LaRh3Si2 (Imma)
functional: r²SCAN
volume: 16.4 A^3/atom

ThPt5Ga (R-3m)
functional: r²SCAN
volume: 17.8 A^3/atom

Cs2MgTi5O12 (C2)
functional: r2SCAN+rVV10
volume: 14.3 A^3/atom

PdPtCu2 (Fm-3m)
functional: r²SCAN
volume: 13.3 A^3/atom

TlAgF4 (I-4m2)
functional: GGA-PBE
volume: 20.3 A^3/atom

RbTlCrF4 (I-4m2)
functional: r2SCAN+U
volume: 19.5 A^3/atom

EuBO3 (P21)
functional: r²SCAN
volume: 11.1 A^3/atom
measured: EuBO3 (P-1): volume 11.64 Å³/atom (diffraction)

Ba2TaIrSe6 (Pnnm)
functional: GGA-PBEsol
volume: 25.0 A^3/atom

ReCoIr4 (Amm2)
functional: r²SCAN
volume: 13.8 A^3/atom

ErTmN2 (R-3m)
functional: GGA-PBEsol
volume: 13.6 A^3/atom

Cu3BrCl2 (Imm2)
functional: r2SCAN+rVV10
volume: 19.9 A^3/atom

Ni2TeSe (P-6m2)
functional: r²SCAN
volume: 17.6 A^3/atom